{"compound": "TiW2N4 (titanium tungsten nitride)", "space_group": "Pnnm, No. 58", "method": "r2SCAN", "formation enthalpy [eV/atom]": -1.03}
{"compound": "Br1 Ga1 Se1", "space_group": "R3m, No. 160", "method": "HSE06+D3", "calculated direct band gap [eV]": 2.72, "calculated SOC-corrected band gap [eV]": 2.53, "mass density [g/cm^3]": 4.77, "energy above the convex hull of competing phases [meV atom⁻¹]": 14, "measured": "Br1 Ga1 Se1 (phase not stated): density = 3.96 g/cm³"}
{"compound": "NaReN2", "space_group": "P-6m2", "method": "r2SCANh", "formation enthalpy [eV/atom]": -0.47}
{"compound": "Ba4NiO5 (barium nickel oxide)", "space_group": "I4/m, No. 87", "method": "r2SCAN", "formation enthalpy [eV/atom]": -2.23}
{"compound": "Ir1 Nb1 O48 Sr6 Ti4 V12", "space_group": "P-1, No. 2", "method": "r2SCAN", "volume [Å^3/atom]": 14.3}
{"compound": "gamma-Si3N4", "space_group": "Fd-3m", "method": "r2SCAN+rVV10", "G [GPa]": 275, "modulus of elasticity in tension [GPa]": 643, "measured": "shear modulus = 148 GPa (γ, spinel, nanoindentation), Young's modulus = 583.8 GPa (cubic spinel (gamma), ceramic, Brillouin scattering)"}
{"compound": "YZr2N (yttrium zirconium nitride)", "space_group": "P-3m1, No. 164", "method": "r2SCAN", "highest magnetic moment on any atom [Bohr magnetons]": 0.10, "magnetization [T]": 0.00, "magnitude of the spin polarization at the Fermi level [%]": 0.00, "E(lowest non-FM order) − E(FM) [meV per magnetic atom]": -52}
{"compound": "AlTaMoO6", "space_group": "Cmmm", "system": "(100) surface", "method": "r2SCAN+rVV10", "specific surface energy [J/m2]": 1.30}
{"compound": "Sr7ZnIr16O48 (strontium zinc iridium oxide)", "space_group": "Cm, No. 8", "method": "r2SCAN", "volume [Å^3/atom]": 13.9}
{"compound": "MgHf2B3 (magnesium hafnium boride)", "space_group": "P-3m1, No. 164", "method": "r2SCAN", "formation enthalpy [eV/atom]": -0.79}
{"compound": "Pd-Pt-Ga-Al compound PdPtGa2Al", "space_group": "P3m1, No. 156", "method": "r2SCAN", "incompressibility [GPa]": 146}
{"compound": "K4SnF3 (potassium tin fluoride)", "space_group": "I-43m, No. 217", "method": "r2SCAN", "total magnetic moment per atom [μ_B/atom]": 0.00}